Computed values

LaTaO4 in Cmc21 by HISS => computed lowest direct bandgap 5.823 eV
RbKZn2As2 in P-3m1 by r2SCAN meta-GGA => computed lowest direct bandgap 0.775 eV
CsRb3TeHI in Imm2, +1.5% shear strain between [100] and [010] by HSE06 hybrid DFT => computed lowest direct bandgap 2.848 eV
ZnS in P63mc by CAM-B3LYP => computed lowest direct bandgap 5.999 eV [experimental value: ZnS (zincblende, F-43m): band gap = 3.66 eV (300 K, direct)]
Ga3Al4P7 in I-4m2, constrained to the Ga3Al4As7 lattice by DFT-LDA => computed lowest direct bandgap 1.382 eV
YAgSe2 in P-421m by HSE06 hybrid DFT => computed lowest direct bandgap 1.838 eV
AlBiSe in P21/m by HSE06+D3(BJ) => computed lowest direct bandgap 1.119 eV
AlGeSe in R-3m, constrained to the AlGeTe lattice by HSE06+D3(BJ) => computed lowest direct bandgap 1.079 eV
Mg2SiO4 in Fd-3m by DFT-LDA => computed lowest direct bandgap 5.029 eV [experimental value: Mg2SiO4 (forsterite, Pnma): optical gap = 7.5 eV (single crystal, onset of absorption, possibly excitonic, band gap may be higher, optical transmission)]
CsRb3Te2 in P-4m2 by DFT (PBEsol) => computed lowest direct bandgap 1.871 eV
Al2S3 in C2/m, -2% biaxial strain in the (001) plane by r2SCAN-L => computed lowest direct bandgap 2.632 eV [experimental value: unstrained Al2S3 (P61): band gap = 4.1 eV]
geikielite (MgTiO3) in R-3 by HISS => computed lowest direct bandgap 6.136 eV [experimental value: band gap = 3.7 eV (298 K)]
rock-salt MgO, [001], [110] shear strain component = +4.5% by DFT-LDA => computed lowest direct bandgap 4.840 eV [experimental value: unstrained MgO (rock salt, Fm-3m): band gap = 7.83 eV]
Rb3CrO3F3 in R3 by DFT (PBEsol) => computed lowest direct bandgap 2.527 eV
ordered In0.8Al0.2N in R3m, uniaxial ε_[1-100] = -4.5%, ε_⊥ = 0 by HSE06 hybrid DFT => computed lowest direct bandgap 0.966 eV, elastic strain energy 24.21 meV per atom, uniaxial stress (tension positive) -12.14 GPa
SnSe2O6 in P21/c, ε_biax = +2.4% in the (100) plane, all other strains zero by DFT (PBEsol) => computed lowest direct bandgap 3.317 eV
monoclinic CaGe2O5, under uniaxial strain of -1% in the [010] direction by HSE06 hybrid DFT => computed lowest direct bandgap 4.723 eV
Al4AsSb3 in P3m1, -1.5% uniaxial strain along [0001] by r2SCAN meta-GGA => computed lowest direct bandgap 0.655 eV
Mg2ZnN2 in I4/mmm, ε_biax = -3.6% in the (100) plane by r2SCAN0 => computed lowest direct bandgap 2.046 eV
Ba3In2WO9 in P-3m1 by HSE06 hybrid DFT => computed lowest direct bandgap 3.893 eV
Cd2YPO6 in R-3 by M05-2X => computed lowest direct bandgap 7.154 eV
Sc2AlN3 in Immm by DFT-LDA => computed lowest direct bandgap 1.443 eV
RbTlInNbTe4 in I222, constrained to the CsTlInNbTe4 lattice by TASK => computed lowest direct bandgap 1.707 eV
In2S2Te in I41md by HSE06 hybrid DFT => computed lowest direct bandgap 2.554 eV, harmonic mean of the directional hole effective masses 2.167 mₑ
Ag2ZnSnS3Se in Cm by GW (G0W0@HSE06) => computed lowest direct bandgap 1.413 eV
NaCaBi in F-43m by HSE06 hybrid DFT => computed lowest direct bandgap 1.595 eV, harmonic mean of the directional hole effective masses 1.310 mₑ
SrO2 in C2/c, at 7.5 GPa by DD-RSH-CAM => computed lowest direct bandgap 6.567 eV
Ga2S3 in Imm2, ε_biax = +1% in the (001) plane, all other strains zero by B1WC => computed lowest direct bandgap 2.620 eV [experimental value: unstrained Ga2S3 (Cc): band gap = 3.2 eV]
Sr2CaGaN3 in P4/mmm by r2SCANh => computed lowest direct bandgap 0.431 eV
YGe2TaO8 in I-4 by r2SCAN+D3(BJ)-ATM => computed lowest direct bandgap 4.091 eV
Na2TiTeO6 in R3 by M05 => computed lowest direct bandgap 5.550 eV
ScCuS2 in P3m1 by mTASK => computed lowest direct bandgap 2.200 eV [experimental value: smallest direct gap = 2.3 eV (optical absorption)]